Computed values

Crystal; Symmetry; System; Theory; Remark; Result; measured
CsRb2PF6; R3, rhombohedral; -; HSE; -; calculated lowest direct band-gap energy E_dir 6.129 eV; -
gamma-nitrogen (N); -; at a pressure of 1 GPa; r2SCAN+D3(BJ); doubtful: two programs disagree under rVV10; volume 17.5 Å^3/atom; -
CaCdHf2O6; Imm2, orthorhombic; -; r2SCAN+D3(BJ)-ATM; doubtful: it includes the strain energy of another functional's geometry; E_f -3.22 eV/atom; -
Sc3Ru2Ga; P4/mmm, tetragonal; -; WC; -; density of states within about 0.4 eV of the Fermi energy 0.498 states/eV per atom; -
NiAs-type aluminium arsenide; P63/mmc, hexagonal; [0001] axis strained uniaxially by +2%; DFT-LDA; -; volume 17.8 Å^3/atom; unstrained AlAs (F-43m): volume = 22.67 Å³/atom (diffraction)
ZnIn2SnN4; I-4, tetragonal; -; HSE; -; calculated bandgap energy 0.80 eV; -
Sr4Se2BrCl3; Cm, monoclinic; keeping the Sr4Te2BrCl3 lattice; r²SCAN; without LO-TO splitting; highest-frequency Γ mode without LO–TO splitting 174 1/cm; -
Be2Ge2P3Sb; C2, monoclinic; -; GGA-PBEsol; -; calculated lowest direct band-gap energy E_dir 0.682 eV; -
Zn3Cd2S2Te3; Cm; -; MS1; -; electron effective mass m* 0.11 mₑ; -
CoCuIn3; P3m1; -; GGA-PBEsol; -; "density of states within about 0.2 eV of the Fermi energy 0.379 states/eV per atom; Hill-averaged shear modulus GH 48.45 GPa; Young's modulus E in the Hill approximation 125.5 GPa; C11 157.1 GPa; C12 79.12 GPa; C13 61.17 GPa"; -
Be6S5O; P31m; -; vdW-DF3-opt2; -; volume 12.8 Å^3/atom; -
SnGe2S5Te; P1, triclinic; -; rVV10; -; volume 23.0 Å^3/atom; -